crystal & space group & theory & result & experiment \\
\hline
CaMg$_{4}$Si$_{3}$ & P4/mmm & r²SCAN & resistivity times mean free path along worst axis 69.0 ×10⁻¹⁶ Ω m² & - \\
CeYPdSe3 & Cmcm & r²SCAN & net magnetic moment 0.00 μB/atom & - \\
La2MgPt2 & P4/mbm & r²SCAN & wavelength (dip in reflectance) 540 nm; reflectance (dip in reflectance) 40 % & - \\
Ba2UBe2P4 & C2/m & r²SCAN & plasma frequency 0.99 eV; rms Fermi velocity 2.38 ×10⁵ m/s; resistivity times mean free path 145 ×10⁻¹⁶ Ω m²; lowest plasma frequency 0.69 eV; highest plasma frequency 1.22 eV; resistivity times mean free path along best axis 116 ×10⁻¹⁶ Ω m² & - \\
BaYAgSeS$_{2}$ & Cmcm & r2SCAN+rVV10 shifted to the HSE06 gap & refractive index at 589 nm (along a) 2.63; refractive index at 589 nm (along b) 2.57; refractive index at 589 nm (along c) 2.62 & - \\
Sr$_{6}$Ag$_{2}$Al & Fmmm & r²SCAN & mean Bader basin volume (Sr) 30.8 Å³; mean Bader basin volume (Ag) 52.3 Å³; mean Bader basin volume (Al) 55.0 Å³ & - \\
perovskite NdTiO$_{3}$ & - & r2SCAN+U & hole mass (along b) 5.3 m_e; hole mass (along c) 8.2 m_e; hole mass (along a) 12 m_e & - \\
AuRhO$_{2}$ & P6$_{3}$/mmc & r2SCAN+SOC & r2SCAN gap with the coupling 0.65 eV & - \\
Rb$_{2}$AsH & Cmcm & r2SCAN+rVV10 & computed band gap 1.15 eV & - \\
AuSeCl$_{7}$ & P2$_{1}$/c & r2SCAN+rVV10 & formation energy -0.51 eV/atom & - \\
C$_{24}$H$_{22}$ClNO$_{3}$ & P1 & r2SCAN+rVV10 & volume 9.3 Å³/atom & - \\
AgCuFeF$_{6}$ & C2/c & r2SCAN+U & field gradient Vzz (Fe) 2.18 ×10²¹ V/m²; field gradient's asymmetry (Fe) 0.78 & - \\
Ca$_{2}$PdAs & P2$_{1}$/m & r²SCAN & states at the Fermi level 0.58 per eV per atom & - \\
Mn$_{2}$Fe$_{4}$Ge$_{2}$C & Fmmm & r2SCAN+SOC & magnetic anisotropy constant 1.64 MJ/m³; magnetic anisotropy energy 0.19 meV per magnetic atom & - \\
NbCoSi & Pnma & r²SCAN & colour CIELAB (L*) 79; colour CIELAB (a*) 0.00; colour CIELAB (b*) 2; colour CIELAB (C*) 2 & - \\
ScPd$_{9}$Zn$_{2}$ & P4/mmm & r²SCAN & electrons per atom (filled shells, Sc 3d) 1.7; band centre from the Fermi level (filled shells, Sc 3d) -2.60 eV; electrons per atom (filled shells, Pd 4d) 9.4; band centre from the Fermi level (filled shells, Pd 4d) -2.64 eV; electrons per atom (filled shells, Zn 3d) 10; band centre from the Fermi level (filled shells, Zn 3d) -6.92 eV & - \\
CoGa2F9 & C2/m & HSE & sizes of the largest moments within atomic spheres (Co) 3.22 μB; sizes of the largest moments within atomic spheres (F) 0.12 μB & - \\
CsRb$_{2}$NbTe$_{4}$ & I-42m & r²SCAN & r2SCAN gap without the coupling 1.34 eV & - \\
LaAlO$_{3}$ & P2$_{1}$/c & r²SCAN & volume 15.3 Å³/atom & LaAlO3 (Pm-3m): volume = 11.11 Å³/atom (diffraction) \\
Pt$_{3}$Cu$_{2}$Zn & P-3m1 & r²SCAN & reflectance (450 nm) 55 %; reflectance (550 nm) 63 %; reflectance (633 nm) 62 %; reflectance (650 nm) 61 % & - \\
Ba2Sr6RhPd & Fm-3m & r²SCAN & electrons outside the atoms per formula unit 0.26 & - \\
Ti$_{2}$IrSe$_{6}$ & C2/m & r2SCAN+rVV10 & interband ε2 (0.5 eV) 5.2; interband ε2 (0.75 eV) 8.2; interband ε2 (1 eV) 12; interband ε2 (1.25 eV) 12; interband ε2 (1.5 eV) 9.2; interband ε2 (2 eV) 8.1 & - \\
Cu$_{3}$Au$_{3}$Ga$_{2}$ & R32 & r²SCAN & interband ε2 (0.5 eV) 45; interband ε2 (0.75 eV) 39; interband ε2 (1 eV) 25; interband ε2 (1.25 eV) 31; interband ε2 (1.5 eV) 40; interband ε2 (2 eV) 28 & - \\
C$_{4}$H$_{10}$N$_{4}$O$_{2}$ & P2$_{1}$/c & r2SCAN+rVV10 shifted to the HSE06 gap & onset of direct absorption at 1 per μm 5.92 eV; computed onset above band gap 0.16 eV; onset of direct absorption at 10 per μm 6.07 eV; direct absorption at 589 nm 0.00 per μm; efficiency of an ideal solar cell 0.5 μm thick by direct absorption 0.0 % & - \\